compound & symmetry & system & observed & functional & remark & theoretical band gap [eV] \\
\hline
HfTi4S10 & C2/m & -1.6% biaxial strain in the (001) plane & - & EV93 & - & 0.2 \\
trigonal Be$_3$HgS$_3$Se & P3m1, #156 & - & - & r2SCAN+SOC & - & 1.5 \\
M'-type yttrium orthotantalate & - & - & band gap 5.1 eV (powder, absorption edge and luminescence excitation) & CAM-B3LYP & - & 8.9 \\
Sn4GeTe5 & I4 & - & - & HISS & - & 0.8 \\
hexagonal manganese diphosphide & P6/mmm, #191 & - & - & r2SCAN+rVV10 & not the ground state & 0.0 \\
cubic Lu$_3$GaC & Pm-3m, #221 & - & - & HSE & - & 0.0 \\
Mg3 Pb1 S1 Se2 Te1 & #8 & - & - & HSE & - & 2.5 \\
triclinic SiGeN$_2$O & P1, #1 & +1.5% biaxial strain in the (001) plane, other dimensions held & - & HSE & - & 4.9 \\
cubic ScFe & Pm-3m, #221 & - & - & HISS & - & 0.0 \\
monoclinic PbSe$_2$O$_6$ & P2$_1$/c, #14 & - & - & GGA-PBEsol & - & 1.4 \\
MgZn2CdS2Se2 & Pm & - & - & GW (G₀W₀@HSE06) & - & 3.1 \\
orthorhombic CaLaSi$_2$ & Cmcm, #63 & - & - & HSE & - & 0.0 \\
orthorhombic ordered BeHgS$_{0.5}$Te$_{1.5}$ & Pmm2, #25 & - & - & HSE & - & 1.0 \\
BiSbGeO5 & Cm & - & - & r2SCAN0 & - & 4.8 \\
triclinic ordered CaMg$_2$S$_{0.5}$Se$_{2.5}$ & P-1, #2 & - & - & r²SCAN & - & 3.2 \\
rhombohedral Hf$_2$TaV$_3$N$_6$ & R32, #155 & - & - & WC & - & 0.0 \\
orthorhombic K$_2$VI$_3$F & Immm, #71 & - & - & HSEsol & - & 2.5 \\
AgLaZnIn2 & I4mm & on the lattice of MgLaZnIn2 & - & HSE & - & 0.0 \\
triclinic Al$_2$SnSi$_3$O$_{11}$ & P1, #1 & - & - & r2SCAN+D3(BJ) & - & 3.0 \\
monoclinic Ni$_2$Cu$_3$Al$_2$ & C2/m, #12 & - & - & HSE & - & 0.0 \\
cubic MgTiIrAl & F-43m, #216 & - & - & QSGW & - & 1.5 \\
monoclinic aluminium selenide & Cc, #9 & +2% biaxial strain in the (001) plane, other dimensions held & unstrained Al2Se3 (Cc): band gap 3.1 eV & HISS & - & 3.4 \\
monoclinic NaLiCdO$_2$ & C2/m, #12 & - & - & DFT-LDA & - & 1.1 \\
orthorhombic ordered Ga$_{0.4}$Al$_{0.6}$N & Imm2, #44 & at 10 GPa & Ga0.4Al0.6N (alloy, wurtzite, P63mc): band gap 4.72 eV (film, 295 K, optical transmission) & PBEsol+D3 & - & 3.2 \\
monoclinic Rb$_2$CaCd$_2$Te$_4$ & C2/m, #12 & - & - & GW (G₀W₀@r2SCAN) & - & 2.6 \\
orthorhombic OsOBr$_2$ & Immm, #71 & - & - & vdW-DF3-opt2 & - & 0.0 \\
tetragonal LaScSe$_2$ & P4/mmm, #123 & - & - & HISS+SOC & - & 0.0 \\
half-Heusler ZrRhBi & - & +2% biaxial strain in the (001) plane, other dimensions held & - & DFT-LDA & - & 0.7 \\
monoclinic Ta$_3$Nb$_3$As$_3$Sb$_2$P & C2, #5 & at 2 GPa & - & HSE & - & 0.0 \\
tetragonal SrMgAgSn$_2$ & I-4m2, #119 & -1.5% uniaxial strain along [001] & - & HSE & - & 0.0 \\
tetragonal Nb$_2$In & I4/mmm, #139 & - & - & DFT-LDA & - & 0.0 \\
La2H2Te2SeS & Pm & - & - & N12-SX & - & 2.8 \\